Calculated properties

At the r2SCAN level, AuTl₅Bi₂ (#15) shows an energy of formation of -0.03 eV/atom. According to r2SCAN, Ba₅OS₄ (#166) has a density of 4.53 g/cm³, an energy above competing phases of 57 meV/atom and a cohesive energy of 4.91 eV/atom. At the r2SCAN level, Ho₂Ge₂O₇ (#92) shows a volume of 12.9 Å³/atom. At the PBEsol level, NdAuIn (#189) shows a bulk modulus of 89 GPa. At the r2SCAN level, YBi₁₂O₂₀(111) surface (#197) shows a surface energy of 0.35 J/m2. At the r2SCAN level, InHf3N2 (P63/mmc) shows a density of 12.56 g/cm³, an energy above competing phases of 27 meV/atom, a cohesive energy of 6.60 eV/atom and a states at Fermi level of 0.39 per eV per atom. At the r²SCAN+rVV10 level, VTe₂ (#164) shows an energy of formation of -0.44 eV/atom. At the a fit to the RPA's screening (on r²SCAN's bands) level, LiSr₄B₃N₆ (#229) shows an inverse range of the screening of 1.34 Å⁻¹. According to r2SCAN, MnPt₅Sb (#123) has a density of 16.21 g/cm³, an energy above competing phases of -10 meV/atom, a cohesive energy of 5.34 eV/atom and a states at Fermi level of 0.42 per eV per atom. According to r2SCAN, Ca₇Ge₃N₂(110) surface (#65) has a surface energy of 0.67 J/m2. According to the study of adsorption in HSE06 (starting from r²SCAN's structures), the (100) surface of sulvanite-type Cu3NbTe4 (P-43m) has an adsorption energy of H by HSE06 of 0.92 eV. According to r²SCANh, Fe2TiSi (Fm-3m) has a calculated band gap of 1.72 eV. When Fe2TiSi (full Heusler L2_1, Fm-3m) is measured, the band gap is 0.4 eV (film, 300 K, optical absorption).